Compound & Symmetry & Case & measured & Method & Result \\
\hline
Mg2ZnO3 & P-6m2 & +1.2% uniaxial strain along [1-100] & - & GGA-PBE & static dielectric constant 10.0 \\
cubic ZnTe & - & - & volume = 28.08 Å³/atom (diffraction) & PET-OMat-S (machine-learned potential) & volume 29.5 Å³ per atom \\
NiFe$_{3}$B$_{2}$ & Fmm2 & +2% equibiaxial strain in (001), other strain components zero & - & GGA-PBEsol & density of states within about 0.2 eV of the Fermi level 0.674 states/eV per atom; spin polarisation near the Fermi level -16.37 %; largest spin moment on one atom 2.006 μB \\
shandite-type Sn$_{2}$Co$_{3}$S$_{2}$ & - & AFM stacking of FM (0001) layers & Sn2Co3S2 (rhombohedral, R-3m): density = 7.29 g/cm³ (123 K, calculated from X-ray cell) & GGA-PBE & density 7.202 g/cm³; mean distance to the nearest neighbour 2.310 Å \\